Calculated properties

Formula & Space group & System & Method & Remark & Result & lab value \\
\hline
Ge$_4$S$_2$SeTe & Pmmm, no. 47 & - & LDA & - & computed band gap 0.0 eV & - \\
CuIInP & I2$_1$2$_1$2$_1$, no. 24 & - & revPBE & - & volume 30 Å³/atom & - \\
indium(II) selenide & Pnma, no. 62 & - & PBEsol & - & density 6.308 g/cm³; mean distance to the nearest neighbour 2.703 Å; lattice constant a 9.614 Å; lattice constant b 3.938 Å; lattice constant c 5.389 Å; shortest distance from In to another atom 2.703 Å & InSe (rhombohedral, R3m): density 5.59 g/cm³ \\
Cr$_2$CuK$_3$O$_8$ & P$\bar{3}$m1, no. 164 & - & PBE+U & doubtful & hole mass (harmonic mean over directions) 7.215 m_e & - \\
O$_{10}$Ta$_3$V & Pm, no. 6 & +3.6% biaxial strain in the (001) plane & LDA & - & longest distance from Ta to its first shell of neighbours 2.176 Å; strain normal to the (001) plane -2.659 % & - \\
beta-GaSe & P63/mmc & +1.6% biaxial strain in the (0001) plane & PET-OMat-S+D3(BJ) (machine-learned potential) & - & energy relative to the unstrained cell 4.229 meV/atom; mean in-plane stress, positive in tension 1.670 GPa & - \\
In2AlPAs2 & Imm2 & - & PBE & - & bulk modulus 58 GPa & - \\
Co3NiSi8 & R-3m & -2% biaxial strain in the (10-10) plane & PBE & - & volume 13 Å³/atom & - \\
Ca$_2$F$_6$Sr & I4/mmm, no. 139 & +1% biaxial strain in the (001) plane & r2SCAN+D3(BJ) & - & mean electron effective mass 0.58 m_e & - \\
AlCu$_3$In$_2$O$_6$ & C2/m, no. 12 & +1.5% uniaxial strain along [001] & PBEsol+D3 & - & mean electron effective mass 0.48 m_e & - \\
Sr5NiCr4O14 & C2/m & - & PBE+U & - & formation energy -2.5 eV/atom & - \\
ordered AlAs$_{0.875}$Sb$_{0.125}$ & Pmm2, no. 25 & - & GFN1-xTB (tight binding) & without LO-TO splitting & highest zone-center phonon frequency 379 cm-1 & - \\
HfN$_2$Nb & C2/m, no. 12 & +2.4% uniaxial strain along [100] & PBE & - & longest distance from Hf to its first shell of neighbours 2.293 Å; mean transverse strain -0.622 % & - \\
HfZrGeSiO8 & I-4 & - & PBEsol & - & lattice constant a 4.786 Å; lattice constant c 10.45 Å; density 6.911 g/cm³; mean distance to the nearest neighbour 1.785 Å; shortest distance from Zr to its first shell of neighbours 2.104 Å; longest distance from Zr to its first shell of neighbours 2.296 Å & - \\
Al$_3$Ba$_2$LaO$_9$ & P$\bar{3}$m1, no. 164 & - & PET-OMat-S (machine-learned potential) & - & bulk modulus 156 GPa & - \\
lanthanum lutetium oxide & P3m1, no. 156 & -1.6% biaxial strain in the (0001) plane & LDA & - & volume 14 Å³/atom & - \\
Ni3Ag4 & I4/mmm & - & EAM (force field) & without LO-TO splitting & highest zone-center phonon frequency 238 cm-1 & - \\
niobium monoarsenide & I4$_1$md, no. 109 & - & PBE & - & elastic constant C44 86.35 GPa; Poisson's ratio (Hill average) 0.269; longitudinal speed of sound in a polycrystal 5.973 km/s; transverse speed of sound in a polycrystal 3.359 km/s; elastic Debye temperature 426.8 K & Debye temperature 450 K (Weyl semimetal phase, single crystal, calorimetric, thermal relaxation calorimetry) \\
CGaLi & F$\bar{4}$3m, no. 216 & - & PBEsol & doubtful & formation energy 0.2 eV/atom & - \\
ordered Al$_{0.5}$Ga$_{1.5}$O$_3$ & R3, no. 146 & +1.6% biaxial strain in the (10-10) plane, other dimensions held & PBEsol & - & mean distance to the nearest neighbour 1.924 Å; shortest distance from O to its first shell of neighbours 1.895 Å; longest distance from O to its first shell of neighbours 2.136 Å & - \\
Ga$_3$P$_2$Sb & P3m1, no. 156 & - & HSE06 & doubtful: the step to a band edge, which was taken from another method's bands, may not hold here & computed band gap 0.3 eV & Ga3P2Sb (alloy, F-43m): band gap 1.7 eV (film, spectroscopic ellipsometry) \\
Mg2Pt3Zn & R-3m & - & PBEsol & - & density of states within about 0.2 eV of the Fermi level 0.419 states/eV per atom & - \\
GeIn$_2$O$_7$Si & Cm, no. 8 & +1.2% biaxial strain in the (010) plane & PBE0@PBE & - & computed band gap 4.6 eV & - \\
CdIn2SiO6 & P4/mmm & at 16 GPa & LDA & - & density of states within about 0.2 eV of the Fermi level 0.207 states/eV per atom & - \\
ordered Sb$_2$S$_{0.5}$Te$_{2.5}$ & Pm, no. 6 & +1.5% uniaxial strain along [001] & PBE0 & - & computed band gap 1.0 eV & - \\
HfSSe & - & sheet & PBE & - & lowest optical phonon at the zone centre (negative if imaginary) 105.1 cm⁻¹ & - \\
AlCu & P4/mmm, no. 123 & +2.25% biaxial strain in the (001) plane & PBEsol & - & lowest optical phonon at the zone centre (negative if imaginary) 234.4 cm⁻¹ & - \\
Hf$_2$N$_3$Ti & P$\bar{3}$m1, no. 164 & +3% biaxial strain in the (0001) plane & revTPSS & - & density of states within about 0.2 eV of the Fermi level 0.357 states/eV per atom & - \\
CrNiTe$_2$ & P$\bar{3}$m1, no. 164 & +3% uniaxial strain along [11-20] & PBE & - & density of states within about 0.2 eV of the Fermi level 0.671 states/eV per atom; mean Fermi velocity 3.833 10⁵ m/s; spin polarisation near the Fermi level 31.83 %; largest spin moment on one atom 2.681 μB; energy relative to the unstrained cell 4.311 meV/atom; uniaxial stress, positive in tension 2.026 GPa & - \\
CsF$_6$RbSn & P$\bar{3}$m1, no. 164 & P-3m1 order with 100% unlike pairs & PBEsol & - & mean electron effective mass 0.66 m_e & - \\
Hf$_2$O$_6$PbSr & Pmm2, no. 25 & - & MACE-MPA-0 (machine-learned potential) & - & shear modulus (Hill average) 69.60 GPa; Young's modulus (Hill average) 180.6 GPa; Poisson's ratio (Hill average) 0.297; longitudinal speed of sound in a polycrystal 5.297 km/s; transverse speed of sound in a polycrystal 2.844 km/s; elastic Debye temperature 388.4 K & - \\
indium mononitride & F$\bar{4}$3m, no. 216 & -0.8% biaxial strain in the (001) plane & PBEsol & - & energy relative to the unstrained cell 0.933 meV/atom; mean in-plane stress, positive in tension -1.084 GPa & - \\